Computed values

Crystal, Space group, Case, Functional, Remark, Calculated band gap [eV], observed
SrAgZnSi2, I-4m2, -, LDA, -, 0.00, -
CoNbPd, "Imm2, #44", -, WC, -, 0.00, -
Y2CS, R3m, "-2.25% biaxial strain in the (11-20) plane, other dimensions held", PBEsol0, -, 1.56, -
Ag3Sb, Pmmn, +2.25% biaxial strain in the (010) plane, r2SCAN+SOC, -, 0.00, "unstrained Ag3Sb (phase not stated): band gap 0 eV (metallic, no gap)"
AlLiPtTi, "F-43m, #216", on the lattice of LiTiPtIn, HSE06, -, 1.46, -
Sr3OSe2, P-3m1, on the lattice of Sr3OS2, MS2, -, 2.25, -
Al3GaPSb3, "Pm, #6", -, DD-RSH-CAM, -, 1.06, -
beta-Nb2N, P-31m, -, N12, -, 0.00, "Nb2N (phase not stated): band gap 0 eV (a metal, no gap)"
MgSe2Zn, "R-3m, #166", -, HISS, -, 1.58, -
Be3CdSeTe3, R3m, on the lattice of Be3ZnSeTe3, HSE06, -, 1.62, -
cadmium metavanadate, "C2/m, #12", -, PBEsol+U+D3(BJ)-ATM, -, 2.77, -
KLiSe, "P4/nmm, #129", -, GW (G0W0@PBE), -, 4.27, -
GaHf2Sb3, "P-4m2, #115", at 4.5 GPa, HSE06, -, 0.00, -
CoPTi2, "Amm2, #38", -, SCAN+rVV10, -, 0.00, -
Co3GeY2, "R-3m, #166", -, HSE06, -, 0.00, -
SrCaMgAs2, Cmc21, -, HISS, -, 1.94, -
aluminum orthovanadate, "C2/m, #12", -, HSE06, -, 3.87, -
RbSnBr3, R-3c, -, evGW@r2SCAN, -, 2.16, -
FePd2Cu, P4/mmm, "+1.5% uniaxial strain along [001], other dimensions held", PBEsol+SOC, -, 0.00, -
ethanedinitrile, "Pbca, #61", at 4 GPa, rVV10, -, 3.72, -
magnesium dioxide, "Pa-3, #205", -, PBE0-1/3, -, 8.15, "MgO2 (Pa-3): optical gap 4.41 eV (nanostructure, UV-Vis absorption)"
AuPd, "C2/m, #12", -, PBEsol+DMFT, -, 0.00, -
3R-copper(I) gallium oxide, -, -, r2SCAN50, -, 5.85, "band gap 2.55 eV (powder, optical absorption)"
AlCo2Ti2, "Immm, #71", -, HSE12s, -, 0.00, -
WGe2, I4/mmm, -0.75% uniaxial strain along [100], HSE06, -, 0.00, -
KSr3Zn2, "P4mm, #99", -, SCAN, -, 0.00, -
strontium gallate, "Fd-3m, #227", -, r2SCAN+D4, -, 2.76, SrGa2O4 (phase not stated): optical gap 4.7 eV (optical absorption)
3R-NbSe2, R3m, +0.5% biaxial strain in the (0001) plane, GFN1-xTB (tight binding), doubtful: it relaxed to a cell whose proportions differ from the given one's by over 8%, 0.00, "unstrained NbSe2 (trigonal prismatic polymorph): band gap 0 eV (a metal, no gap)"
Ca3Ga2Mg3, "P-62m, #189", -, N12-SX, -, 0.00, -
Bi2O2Se, I4/mmm, -, CAM-B3LYP, -, 3.75, -
AgScTe2, "P-3m1, #164", -, HSE06, -, 0.91, -
Al2Te5, "Cmc21, #36", +2% biaxial strain in the (001) plane, r2SCANh+SOC, -, 1.59, -